Within PBEsol, bcc Ta is found to have a calculated density of 17.04 g/cm3, a mean nearest-neighbor separation of 2.840 angstrom, a lattice parameter a of 3.279 angstrom and a mean bond length between the Ta site and its 8 nearest neighbours of 2.840 angstrom. In experiments on Ta (Im-3m), the density is 16.65 g/cm³ (initial density of shock-compression samples) and a = 3.303 Å (bcc, 85 K, powder X-ray diffraction).
Zn2SnSe2Te (Imm2, #44) was studied in PBEsol, where its calculated density equals 6.652 g/cm3, its mean nearest-neighbor separation equals 2.730 angstrom, its lattice parameter a equals 3.978 angstrom, its lattice constant b equals 5.646 angstrom, its lattice parameter c equals 11.89 angstrom and its mean bond length between the Zn site and its 6 nearest neighbours equals 2.778 angstrom.
Within PBEsol, HfTaSi2 (Pmmm, #47) is found to have a calculated density of 10.67 g/cm3, a mean nearest-neighbor separation of 2.639 angstrom, a lattice parameter a of 3.682 angstrom, a lattice constant b of 3.781 angstrom, a lattice parameter c of 4.645 angstrom and a mean bond length between the Hf site and its 12 nearest neighbours of 2.866 angstrom.
Cd2SSe (P4/mmm, #123) was studied in LDA, where its calculated density equals 6.808 g/cm3, its mean nearest-neighbor separation equals 2.734 angstrom, its lattice parameter a equals 3.867 angstrom, its lattice parameter c equals 5.479 angstrom and its mean bond length between the Cd site and its 6 nearest neighbours equals 2.736 angstrom.